First-principles data

In the lab, ScVO4 (I41/amd) shows an optical gap of 3.49 eV (77 K, lowest band of the luminescence excitation spectrum). At the HSEsol level, zircon-type ScVO4 (I41/amd) shows a computed E_gap of 4.06 eV. At the HSE06 level, Si3Ge5 (Pmm2) shows a computed E_gap of 0.94 eV. At the r²SCAN level, NbMoNi4Si6 (Pm) shows a computed E_gap of 0.00 eV. According to HSE06, Zn4Si (I-42m) (on the lattice of Au4Si) has a computed E_gap of 0.00 eV.